* InN (#216), (1 1 0) face, 7.1 Å thick film: PBEsol calculated smallest direct gap 0.652 eV [experimental value: bulk InN (zincblende, F-43m): band gap 0.61 eV (direct)]
* wurtzite AlP (P63mc), (10-10) surface, 13.4 Å film: BLYP calculated smallest direct gap 2.087 eV [experimental value: bulk AlP (zincblende, F-43m): smallest direct gap 3.58 eV (300 K)]
* antifluorite Mg2Ge, (1 1 1) face, 3.7 Å thick film: HSE06@PBE calculated smallest direct gap 1.098 eV [experimental value: bulk Mg2Ge (Fm-3m): smallest direct gap 1.64 eV]
* AlGa5P6 (Cm): HSE06@PBE calculated smallest direct gap 2.432 eV
* AlInPAs (#156), (11-20) face, 6.1 Å thick film: PBE+D3(BJ) calculated smallest direct gap 1.421 eV
* SnSiO4 (Pmn21), (100) surface, 7.4 Å film: HSE06@PBE calculated smallest direct gap 2.240 eV
* SnGeSTe (#160): HSE06 (remark: doubtful: the step to a band edge, which was taken from another method's bands, may not hold here) calculated smallest direct gap 0.264 eV
* RuZrN2 (#166): PBEsol calculated smallest direct gap 0.719 eV
* In3P2As (P3m1), (11-20) surface, 10.5 Å film: HSE03 calculated smallest direct gap 1.523 eV
* rock-salt SnTe (Fm-3m), (001) surface, 15.7 Å film: HSE06 calculated smallest direct gap 0.549 eV [experimental value: bulk SnTe (Fm-3m): band gap 0.18 eV]
* Si5C (#119), (1 0 0) face, film thickness: 3.6 Å, termination: H: PBEsol calculated smallest direct gap 0.821 eV
* wurtzite CdSe: LDA calculated smallest direct gap 0.423 eV [experimental value: band gap 1.8 eV (hexagonal)]
* SnGeO4 (P21212), (010) surface, 5.1 Å film: HSE06@PBE calculated smallest direct gap 2.239 eV
* HgMgS2 (#160), (11-20) face, 4.1 Å thick film: PBE calculated smallest direct gap 2.613 eV
* HfSnO3 (#148): rev-vdW-DF2 calculated smallest direct gap 3.273 eV
* MoWS2Se2 (#8), atomically thin sheet, thickness of 2 layers: LDA calculated smallest direct gap 1.392 eV [experimental value: MoWS2Se2 (alloy, P63/mmc): optical gap 1.74 eV (nanostructure, UV-Vis absorbance)]
* Al5P2As2Sb (#44), (0 1 0) face, 4.0 Å thick film: r²SCAN calculated smallest direct gap 1.647 eV
* ZnO (#216): HSE06@PBE calculated smallest direct gap 2.357 eV [experimental value: band gap 3.27 eV (zinc blende)]
* tetragonal HfO2: rSCAN calculated smallest direct gap 5.323 eV [experimental value: HfO2 (monoclinic, P21/c): smallest direct gap 5.61 eV (powder, 300 K, diffuse reflectance)]
* In3GaP4 (Cm): HSE06@PBE calculated smallest direct gap 1.312 eV [experimental value: In0.75Ga0.25P (P63mc): band gap 1.6 eV (nanostructure, 10 K, photoluminescence assigned to band-to-band emission)]
* MoSeTe (#160): HSE06@PBE calculated smallest direct gap 1.816 eV
* GaIn5P6 (#157), (10-10) face, 18.7 Å thick film: HSE06@PBE calculated smallest direct gap 1.601 eV
* CdPbSSe (#160), (11-20) face, 4.2 Å thick film: PBEsol calculated smallest direct gap 1.660 eV
* beta-GaS (P63/mmc), sheet, 4 layers: PBE0@PBE calculated smallest direct gap 3.464 eV [experimental value: bulk GaS (P63/mmc): smallest direct gap 2.92 eV (modulated reflectance at room temperature)]
* rock-salt RbCl (#225), (0 0 1) face, 16.3 Å thick film: PBE0@PBE calculated smallest direct gap 6.828 eV [experimental value: bulk RbCl (rocksalt, Fm-3m): band gap 8.2 eV (80 K, direct, Γ15(3/2)-Γ1 interband threshold, optical absorption)]
* antifluorite K2Te, (1 1 1) face, 4.8 Å thick film: HSE06@PBE calculated smallest direct gap 2.748 eV
* GaAl4PSb4 (R3m), (11-20) surface, 6.4 Å film: PBEsol (remark: doubtful: the gap is so narrow that the bands may be crossed or inverted) calculated smallest direct gap 0.069 eV
* Cd5S2SeTe2 (#160), (11-20) face, 8.7 Å thick film: PBE calculated smallest direct gap 1.447 eV
* InCuTe2 (#122), (1 1 0) face, 6.7 Å thick film: r²SCAN calculated smallest direct gap 1.116 eV [experimental value: bulk InCuTe2 (I-42d): band gap 0.95 eV]
* Ga3InSe4 (#8): HSE06@PBE calculated smallest direct gap 1.217 eV
* InAs, (110)-oriented film, film thickness ~9 Å: HSEsol calculated smallest direct gap 1.481 eV
* ScGaO3 (Pnma), (001) surface, 5.0 Å film: PBEsol calculated smallest direct gap 2.969 eV